Simulation summary

B2 CsH, +1.5% shear strain between [110] and [001]
functional: GGA-PBE
reciprocal of the direction-averaged inverse hole effective mass: 0.484 m_0
elastic strain energy: 0.068 meV atom⁻¹
shear component of the stress tensor: 0.056 GPa

LiNbO₃ (Cc), at 12 GPa
functional: optB88-vdW
calculated energy band gap: 3.65 eV
experiment: LiNbO3 (R3c) at ambient pressure: band gap 4.0 eV (approximate)

tetragonal ZrO₂, +1.2% biaxial strain in the (001) plane
functional: GGA-PBE
atomic volume: 11.8 Å3/atom
experiment: unstrained ZrO2 (P42/nmc): volume 11.13 Å³/atom (diffraction)

K₂GaBO₄ (F4̄3m), at 5 GPa
functional: HSE06@PBE
calculated direct gap Eg,dir: 5.496 eV

HfZrGe2S8 (P2)
functional: MACE-MPA-0 (machine-learned potential)
Hill shear modulus: 9.39 GPa
modulus of elasticity (Hill average): 24.15 GPa
Poisson's ratio νH in the Hill approximation: 0.285
longitudinal sound velocity vl (polycrystalline): 3.077 km/s
polycrystalline transverse sound velocity: 1.687 km/s
Debye temperature ΘD from the average sound velocity: 184.1 K

IrCuAl₄ (I422)
functional: GGA-PBE
formation enthalpy: -0.43 eV atom⁻¹

VNbCN (P3m1), +3% biaxial strain in the (11-20) plane
functional: PW91
density of states within about 0.2 eV of the Fermi energy: 0.534 states/eV per atom
⟨vF⟩: 3.235 10⁵ m/s

hexagonal Na₃Sb, +1.2% biaxial strain in the (11-20) plane
functional: HSE06@PBE
calculated direct gap Eg,dir: 0.962 eV
experiment: Na3Sb (hexagonal, P63/mmc): band gap 1.1 eV (n-type photocathode)

CuAl2-type CrSb₂, spins alternating (001) planes
functional: WC
net magnetic moment μ: 0.00 μ_B/atom
experiment: CrSb2 (I4/mcm): saturation moment per atom 0.4 μB (saturation moment)

WP2 (C2/m), -1.6% uniaxial strain along [010]
functional: rev-vdW-DF2
atomic volume: 14.6 Å3/atom
experiment: unstrained WP2 (C2/m): volume 14.60 Å³/atom (diffraction)

CoAuTl₂Al₂ (R3̄m)
functional: MACE-MPA-0 (machine-learned potential)
Hill shear modulus: 23.21 GPa
modulus of elasticity (Hill average): 59.15 GPa
C11: 85.97 GPa
C12: 21.75 GPa
C13: 28.65 GPa
C33: 64.79 GPa

In₂GaAs₃ (Imm2)
functional: PET-OMAD-S (machine-learned potential)
remark: without LO-TO splitting
highest phonon wavenumber at q = 0 (without LO–TO splitting): 243 cm^-1

InBiSTe₂, sheet
functional: GGA-PBE
remark: doubtful
ionization potential (IP): 5.39 eV

ordered Mg₀.₅Zn₀.₅Se (P3m1)
functional: vdW-DF2
formation enthalpy: -1.12 eV atom⁻¹

Ag2Co2AlGaO6 (Pmm2), +1.2% biaxial strain in the (001) plane
functional: GGA-PBE
remark: not the ground state
density of states within about 0.4 eV of the Fermi energy: 0.421 states/eV per atom
spin polarization ratio near the Fermi energy: -89.84 %
maximum site-projected spin moment: 2.395 μ_B
elastic strain energy: 2.355 meV atom⁻¹
average of the two in-plane principal stresses (tension taken as positive): 1.934 GPa

Na6BiSbO8 (P2)
functional: GGA-PBEsol
calculated direct gap Eg,dir: 1.343 eV

CaHfAu₈Sb₄ (C2/m)
functional: GGA-PBE
average nearest-neighbor distance at the 16-coordinate Ca site: 3.514 angstrom

WMoS4 (P-6m2), -2.4% biaxial strain in the (0001) plane
functional: GFN1-xTB (tight binding)
remark: doubtful: it relaxed to a cell whose proportions differ from the given one's by over 8%
reciprocal of the direction-averaged inverse hole effective mass: 0.959 m_0
elastic strain energy: 13.96 meV atom⁻¹
average of the two in-plane principal stresses (tension taken as positive): -5.603 GPa

InGaAlP₃ (Imm2), +1% biaxial strain in the (001) plane
functional: GGA-PBE
remark: without LO-TO splitting
highest phonon wavenumber at q = 0 (without LO–TO splitting): 409 cm^-1

rock-salt SrTe (Fm-3m)
functional: GGA-PBEsol
atomic volume: 36.0 Å3/atom

Mg₂PdZn (P4/mmm), +0.5% uniaxial strain along [001]
functional: GGA-PBE
atomic volume: 17.0 Å3/atom

TaTi₃Si₄ (Pmmm), +1.6% uniaxial strain along [100]
functional: GGA-PBEsol
first-shell Ti bond distance (max.): 2.876 angstrom
mean lateral strain ε_lat: -0.546 %

CoNi₃Ge₂Si₂ (Pm)
functional: MACE-MPA-0 (machine-learned potential)
lowest zone-center optical phonon frequency (negative if imaginary): 121.7 cm^-1

PbSrSn₂O₆ (Fm3̄m)
functional: GGA-PBEsol
electron band mass: 0.22 m_0

MgPt (P213)
functional: r²SCAN
atomic volume: 16.0 Å3/atom

YSc₂N₃ (I4/mmm), +0.8% biaxial strain in the (001) plane
functional: rev-vdW-DF2
atomic volume: 12.7 Å3/atom

Y₂VCrO₆ (P4/mmm)
functional: SevenNet-0 (machine-learned potential)
atomic volume: 11.7 Å3/atom

geikielite (MgTiO₃) (R3̄)
functional: HSE
calculated energy band gap: 5.42 eV
experiment: band gap 3.7 eV (geikielite)

SrAl2ZrO6 (P4/mmm)
functional: PBE0@PBE
calculated energy band gap: 4.34 eV

zincblende HgSe (F4̄3m), +1.5% biaxial strain in the (001) plane
functional: PET-OMAD-S (machine-learned potential)
atomic volume: 29.0 Å3/atom
experiment: unstrained HgSe (F-43m): volume 28.15 Å³/atom (diffraction)

ordered Ti₀.₂₅Zr₀.₇₅O₂ (Pmmm)
functional: r²SCAN
formation enthalpy: -3.50 eV atom⁻¹

ordered MoS₁.₅Te₀.₅, sheet, -1.5% biaxial strain in its plane
functional: HSE06@PBE
electron affinity: 3.48 eV